Calculated properties

When the (11-20) surface plane of CuPt-ordered In0.5Al0.5P (6.0 Å thick) is calculated with LDA, the EA is 5.11 eV. When AlGa2InSbAs3 (space group #8) is calculated with r2SCAN, the average volume per atom is 25.6 Å³/atom. We ran PET-OMat-S (machine-learned potential) on Al4In2P3As3 (space group #8) and found that its Voigt–Reuss–Hill shear modulus is 37.39 GPa, its Hill Young's modulus EH is 94.50 GPa, its Poisson's ratio (Voigt–Reuss–Hill average) is 0.264 and its empirical Vickers hardness estimate is 5.646 GPa. When an atomically thin sheet of GeBi2Te4 (space group #166) (layer count 2) is calculated with rev-vdW-DF2, the avg. NN distance rNN is 3.044 Å, the thickness t measured between outermost atomic centres is 24.95 Å and the avg. interlayer spacing is 13.89 Å. We ran PET-OMat-S (machine-learned potential) on Ag2In3 (space group P-3m1) and found that its bulk modulus K is 52 GPa. When the (11-20) surface plane of B2NP (space group #156) (5.8 Å thick) is calculated with PBE, the ionisation energy is 5.27 eV. We ran r2SCAN on the (110) surface plane of CuAu-type BiNa (9.6 Å thick) (remark: doubtful) and found that its electronic DOS in a window of about ±0.2 eV centered on the Fermi energy is 0.321 states/eV per atom. We ran PBE on a N_O center (next to 1 W) in tungsten trioxide (space group #113) (N doping level: 8.33%) and found that its calculated energy gap between occupied and unoccupied states is 0.000 eV. When a Zr_Hf[0] center in ordered Hf0.5Zr0.5O2 (space group #11) (simulation box of 24 atoms) is calculated with PBEsol, the calculated width of the largest electronic gap close to EF is 4.175 eV and the calculated energy gap between occupied and unoccupied states is 4.175 eV. We ran HSE06@PBE on the (10-10) surface of HgTe (space group P3221) (9.6 Å film) and found that its ionisation energy is 5.18 eV. Measurements on HgTe (F-43m) find an ionisation energy of 5.5 eV (photoelectric threshold). We ran PBE on a V_Zn[0] center (site 2 of 3) in ordered Cd0.4Zn0.6S (space group #8) (simulation box of 30 atoms) (remark: doubtful: the moment doesn't fit the electron count, so bands are partly filled on this k-mesh) and found that its cell spin magnetic moment is 1.755 μB and its maximum atom-resolved spin moment is 0.212 μB. We ran PBEsol on a Cd_Al center in AlCuCo (space group #216) (1 out of 8) and found that its electronic DOS in a window of about ±0.4 eV centered on the Fermi energy is 1.148 states/eV per atom, its spin polarization near EF is -2.63 %, its cell spin magnetic moment is 0.219 μB and its maximum atom-resolved spin moment is 0.069 μB. When the (110) surface plane of InMnNi2 (space group #225) (6.4 Å thick) is calculated with PBEsol, the WF is 4.41 eV. When a V_N[0] center (site 2 of 5) in ordered Sc0.625Al0.375N (space group #187) (48-atom cell, chemical potentials of the pure elements) is calculated with r2SCAN, the defect formation enthalpy ΔHf is 4.48 eV. We ran PBEsol on the (010) surface plane of ordered Sb2Se0.5Te2.5 (space group #12) (4.2 Å thick) and found that its ionisation energy is 4.84 eV. When Sn3Cd2O8 (space group #12) is calculated with SCAN, the average electron effective mass is 0.23 m_e. We ran rev-vdW-DF2 on an atomically thin sheet of orthorhombic germanium selenide (1L) and found that its EA is 3.54 eV. Experiment gives GeSe (Pnma) an electron affinity of 4.27 eV (ionisation energy less the band gap). We ran r2SCAN+rVV10 on CoLiF4 (space group #14) (remark: not the ground state) and found that its magnetic moment is 0.67 μ_B/atom. We ran PBE0 on Ge4N4OS (space group Cm) and found that its calculated width of the largest electronic gap close to EF is 4.878 eV and its calculated energy gap between occupied and unoccupied states is 4.878 eV. When the (110) surface plane of zinc-blende gallium phosphide (13.5 Å thick) is calculated with PBEsol, the EA is 4.45 eV. In experiments on it, the electron affinity is 3.45 eV (single crystal, (110) face, cleaved surface, approximate preliminary value, photoemission). When the (10-11) surface plane of hcp rhodium (space group #194) (6.2 Å thick) is calculated with PBE, the E_surf is 2.12 J/m^2. We ran PBEsol on a V_C[0] center (site 4 of 4) in MgCaC4 (space group #8) (24-atom cell, chemical potentials of the pure elements) (remark: doubtful: it includes the strain energy of another functional's geometry) and found that its defect formation enthalpy ΔHf is 2.69 eV. When a N_O center (site 3 of 4) in ordered Mg0.875Zn0.125O (space group #65) (1 out of 16) is calculated with LDA, the substitution energy is 6.26 eV. When the (001) surface plane of pyrite palladium diselenide (6.3 Å thick) is calculated with PBEsol, the electronic DOS in a window of about ±0.2 eV centered on the Fermi energy is 0.251 states/eV per atom.